First-principles data

crystal & space group & system & lab value & method & remark & result \\
\hline
Sn3SSe2 & P-3m1 & - & - & r2SCAN+rVV10 & - & calculated electronic band gap 0.00 eV \\
TiCo2Al & P4/mmm & -0.8% uniaxial strain along [001] & - & SCAN & - & calculated electronic band gap 0.00 eV \\
ordered WS1.5Te0.5 & P-3m1 & - & - & rev-vdW-DF2 & doubtful: it includes the strain energy of another functional's geometry & formation energy -0.68 eV/atom \\
HfGe2SiO8 & Cmmm & under uniaxial strain of +3.6% in the [010] direction, other dimensions fixed & - & DFT (PBEsol) & doubtful & strain energy 17.33 meV/atom \\
Hf2N2S & P63/mmc & - & - & RPBE & - & electron effective mass m* 0.44 m₀ \\
indium iodide (InI3) & P21/c & +1.5% biaxial strain parallel to (001) & InI3 (P21/c): optical gap = 2.71 eV (from a Tauc plot for indirect transitions, at an unstated temperature, by diffuse reflectance, on a powder) & HSE06@PBE & - & calculated electronic band gap 3.06 eV \\
monoclinic HfO2 & - & -0.5% biaxial strain parallel to (100) & unstrained HfO2 (P21/c): volume = 11.53 Å³/atom (diffraction) & DFT (PBE) & - & V/N 11.8 Å^3/atom \\
Zn & R-3m & - & Zn (P63/mmc): volume = 15.21 Å³/atom (diffraction) & DFT (PBEsol) & - & V/N 14.2 Å^3/atom \\
PtPbCSn & P3m1 & on the lattice of GePbCSn & - & rev-vdW-DF2 & - & calculated electronic band gap 0.00 eV \\
ordered OsGe0.25Si0.75 & R3 & +3% biaxial strain parallel to (11-20) & - & HSE06@PBE & doubtful: the step to a band edge, which was taken from another method's bands, may not hold here & calculated electronic band gap 0.67 eV \\
hcp Ag & P63/mmc & -1% biaxial strain parallel to (0001) & - & DFT-LDA & - & frequency of the lowest Γ-point optical mode (negative values denote imaginary frequencies) 72.69 cm⁻¹ \\
barium strontium titanium oxide (BaSrTi2O6) & Cm & +4.5% biaxial strain parallel to (001), zero out-of-plane strain & unstrained Ba0.5Sr0.5TiO3 (alloy, Pm-3m): static permittivity = 1994 (ceramic, 298 K, at 100 MHz) & DFT (PBEsol) & doubtful & total (electronic + ionic) dielectric constant 96.1 \\
molybdenum rhenium sulfide (MoReS4) & P-6m2 & - & - & r2SCAN+rVV10 & - & near-Fermi-level density of states (DOS, window half-width ≈ 0.2 eV) 0.395 states/eV per atom; spin polarisation in the vicinity of the Fermi level 61.48 %; maximum site-projected spin moment 0.779 μ_B \\
Mg2HfPbO6 & Amm2 & - & - & DFT-LDA & doubtful & average ε∞ 4.583; directionally averaged long-wavelength refractive index 2.141 \\
ordered Mg0.5Hg0.5Se & R3m & - & - & GW (G0W0@PBE) & - & calculated direct band gap 0.924 eV \\
B2 PdAl & Pm-3m & - & - & DFT (PBEsol) & - & near-Fermi-level density of states (DOS, window half-width ≈ 0.2 eV) 0.321 states/eV per atom; average vF 9.762 10⁵ m/s \\
CrNbS4 & Cmmm & - & - & DFT (PBEsol) & - & near-Fermi-level density of states (DOS, window half-width ≈ 0.2 eV) 0.509 states/eV per atom; spin polarisation in the vicinity of the Fermi level 22.59 %; maximum site-projected spin moment 2.119 μ_B \\
C14 TiZn2 & P63/mmc & -3% biaxial strain in the (0001) plane & unstrained TiZn2 (P63/mmc): volume = 15.19 Å³/atom (diffraction) & DFT (PBEsol) & - & V/N 13.8 Å^3/atom \\
WPBr & P-6m2 & - & - & rev-vdW-DF2 & - & near-Fermi-level density of states (DOS, window half-width ≈ 0.2 eV) 0.892 states/eV per atom \\
In2B3N3As2 & R3m & P = 3 GPa & - & rVV10 & doubtful & near-Fermi-level density of states (DOS, window half-width ≈ 0.2 eV) 0.173 states/eV per atom \\
Li5SbO5 & C2/m & uniaxial strain ε = -1.5% along [001] & unstrained Li5SbO5 (C2/m): volume = 9.64 Å³/atom (diffraction) & DFT (PBE) & - & V/N 10.3 Å^3/atom \\
Zr3STe5 & P3m1 & -2% biaxial strain parallel to (0001) & - & PBE+D3(BJ) & - & near-Fermi-level density of states (DOS, window half-width ≈ 0.2 eV) 0.350 states/eV per atom; strain energy 5.991 meV/atom; average in-plane stress (tensile positive) -1.915 GPa \\
ordered HfS0.5Se1.5 & P3m1 & - & - & PBE+D3(BJ) & - & B0 38 GPa \\
RuNiGeSi & Pm & - & - & DFT (PBE) & - & V/N 13.9 Å^3/atom \\
iridium platinum germanide (IrPtGe2) & Pmc21 & -2.4% biaxial strain parallel to (010) & - & DFT (PBE) & - & first-shell Ge bond distance (max.) 2.954 angstrom; (010) out-of-plane strain 2.670 % \\
Fe-Co-Ni compound Fe4Co5Ni & P4/mmm & - & - & EAM (force field) & - & elastic modulus C44 125.8 GPa; Poisson's ratio (Hill) 0.350 \\
sodium lithium aluminum sulfide (NaLiAl2S4) & C2221 & - & - & DFT (PBE) & - & electron effective mass m* 0.36 m₀ \\
VGeSi & I4mm & - & - & PET-OMat-S (machine-learned potential) & - & V/N 13.9 Å^3/atom \\
Ti3HfCN3 & R3m & +2% biaxial strain parallel to (0001) & - & DFT (PBE) & - & near-Fermi-level density of states (DOS, window half-width ≈ 0.2 eV) 0.367 states/eV per atom; strain energy 13.15 meV/atom; average in-plane stress (tensile positive) 10.17 GPa \\
NbW & R-3m & - & - & WC & - & V/N 17.0 Å^3/atom \\
davemaoite (CaSiO3) & Pm-3m & - & - & GW (G0W0@LDA) & - & calculated electronic band gap 5.70 eV \\
V2Sn2S7Se & P3m1 & under uniaxial strain of +2% in the [11-20] direction, other dimensions fixed & - & PBE+D3(BJ) & - & average distance from each atom to its closest neighbor 2.469 angstrom; shortest Sn–X distance (X in the first shell) 2.536 angstrom; first-shell Sn bond distance (max.) 2.555 angstrom \\